First-principles data

## (110)-oriented RbKAu2 surface (Amm2, #38), slab thickness = 10.0 Å
r²SCAN results
VBM depth below vacuum: 3.22 eV

## In5Al (Fmmm, #69)
r2SCAN+rVV10 results
electronic DOS in a window of about ±0.4 eV centered on the Fermi energy: 0.427 states/eV per atom

## Ti5V8 (R-3m, #166), neutral vanadium vacancy (Vac(V)) (12-fold site), in the titanium-rich limit, using a cell of 52 atoms
HSE06 results
remark: doubtful: it includes the strain energy of another functional's geometry
formation enthalpy: -0.39 eV

## WAlSe4 (C2/m, #12)
r²SCAN results
E_form: -0.53 eV/atom

## InGaAl3Sb5 (R3m, #160)
PBEsol results
G_Hill: 27.07 GPa
Hill Young's modulus E_H: 68.95 GPa
single-crystal elastic constant C11: 91.21 GPa
single-crystal elastic constant C12: 32.96 GPa
single-crystal elastic constant C13: 27.53 GPa
single-crystal elastic constant C33: 98.09 GPa

## ZrGe5N8 (I-4, #82)
PBEsol results
volume: 12.0 Å³/atom

## (100)-oriented Nb4Pt surface (Fmmm, #69), slab thickness = 3.4 Å
r2SCAN+SOC results
workfunction: 3.70 eV

## Ir4As4Te3Se (R3, #146)
HLE16 results
strong-absorption onset (α = 10 μm⁻¹): 1.387 eV
589 nm reflectivity: 52.87 %
optical constant n at 589 nm: 5.184
k at 589 nm: 2.398
optical constant n at 193 nm: 1.631
k at 193 nm: 2.333

## Pt9AlSn2 (P4/mmm, #123), neutral aluminum-on-tin antisite defect (Al(Sn)), relative to the pure elements, supercell of 24 atoms
PET-MAD-S 1.6 (machine-learned potential) results
formation enthalpy: -1.21 eV

## (010)-oriented Ca2AlTaO6 surface (P2_1/c, #14), slab thickness = 5.4 Å
r²SCAN results
E_surf: 1.36 J m⁻²

## (110)-oriented Ti3TaRu4 surface (P4/mmm, #123), slab thickness = 8.7 Å
PBEsol results
E_surf: 2.70 J m⁻²

## scheelite-type ZrGeO4, substitutional cadmium on the zirconium site (Cd(Zr)), substitution level 1/4
r²SCAN results
lattice parameter a: 4.900 Å
unit cell dimension c: 10.76 Å
average nearest-neighbor distance at the 8-coordinate dopant site: 2.351 Å
per-atom volume change ΔV/V_0: 2.749 %

## In4Ga3P3Sb4 (P1), Al substituting for In (site 2 of 4), 1 in 8
r2SCAN+rVV10+SOC results
remark: doubtful: it includes the strain energy of another functional's geometry
ΔE_sub: -0.24 eV

## (001)-oriented NaReF6 surface (Fm-3m, #225), slab thickness = 8.4 Å
PBEsol results
workfunction: 5.87 eV

## Ti2OsRu3Si2 (Pn-3m, #224)
r²SCAN results
D_calc: 10.03 g/cc
average nearest-neighbor distance: 2.589 Å
lattice parameter a: 5.978 Å
Ru–neighbour distance averaged over the 8 closest atoms: 2.589 Å
Os–neighbour distance averaged over the 8 closest atoms: 2.589 Å

## BeCdGe2As4 (I-4, #82)
LDA results
calculated largest spacing between adjacent energy levels near the Fermi level: 0.212 eV
calculated occupied-unoccupied gap: 0.212 eV

## (100)-oriented FeCoSn4 surface (I422, #97), slab thickness = 9.5 Å
PBEsol results
workfunction: 4.34 eV

## fergusonite LaNbO4 (C2/c), S substituting for O (site 2 of 2), 1 in 16
evGW0@r2SCAN results
calculated largest spacing between adjacent energy levels near the Fermi level: 4.855 eV
calculated occupied-unoccupied gap: 4.855 eV
observed: undoped LaNbO4 (monoclinic fergusonite, C2/c): band gap = 4.35 eV (powder, UV-vis diffuse reflectance)

## Zr3TiTe8, substitutional arsenic on the tellurium site (As(Te)) (next to 1 Ti and 2 Zr) in a sheet, substitution level 1/24
r²SCAN results
lattice parameter a: 7.919 Å
thickness between the outermost atoms: 3.610 Å
average nearest-neighbor distance at the 3-coordinate dopant site: 2.582 Å
per-atom area change ΔA/A_0: -0.628 %

## PtTe2 (P-3m1), Fe substituting for Pt, 1 in 9
r²SCAN results
ΔE_sub: 1.28 eV

## Mg2Zn3S5 (I-4m2), (100) surface, 7.7 Å film
HSE06 results
VBM depth below vacuum: 6.95 eV

## Pt3ZrTeSe7 (P3m1), neutral Zr interstitial, 36-atom cell, from the pure elements
rVV10 results
formation enthalpy: -1.31 eV

## (11-20)-oriented BeZnS2 surface (Cm, #8), slab thickness = 3.6 Å
HSEsol results
calculated lowest direct bandgap: 4.835 eV

## Ca4CuGa (I422, #97), neutral gallium vacancy (V(Ga)), relative to the pure elements, supercell of 24 atoms
MACE-MPA-0 (machine-learned potential) results
formation enthalpy: 1.14 eV

## (11-20)-oriented TlCrVI6 surface (P312, #149), slab thickness = 7.1 Å
LDA results
workfunction: 5.15 eV

## (010)-oriented Ca5S4Se surface (C2/m, #12), slab thickness = 4.0 Å
HSE12s results
calculated energy gap: 3.56 eV

## TiNb2Ru4Al (R-3m), Hg substituting for Al, 1 in 4
r2SCAN+rVV10 results
ΔE_sub: 2.41 eV

## TiPd2Sn, (100)-oriented film, ~8 Å thick ({110} of the parent tetragonal lattice), outermost Pd replaced by Ni
r²SCAN results
calculated energy gap: 0.00 eV

## Y2InAlN4 (Pm, #6)
HSE06 results
calculated largest spacing between adjacent energy levels near the Fermi level: 1.985 eV
calculated occupied-unoccupied gap: 1.985 eV

## Si6CGe5 (Pm)
HSE06 results
electronic DOS in a window of about ±0.4 eV centered on the Fermi energy: 0.033 states/eV per atom

## tetragonal AgInS2, substitutional iridium on the silver site (Ir(Ag)), substitution level 1/8
r2SCAN+rVV10 results
remark: doubtful: the moment doesn't fit the electron count, so bands are partly filled on this k-mesh
net magnetic moment of the simulation cell (spin only): 1.258 μ_B
largest local magnetic moment (spin contribution): 0.650 μ_B

## In3Al2GaAs3Sb3 (P31m, #157)
SevenNet-l3i5 (machine-learned potential) results
G_Hill: 19.72 GPa
Hill Young's modulus E_H: 51.93 GPa
maximum phonon frequency at Γ (simulation cell): 311.4 cm-1
ΔE_mix vs. P3m1 InGaAsSb and P3m1 InAlAsSb: -0.067 meV/atom
Hill-averaged Poisson ratio: 0.317
H_V (empirical estimate): 2.977 GPa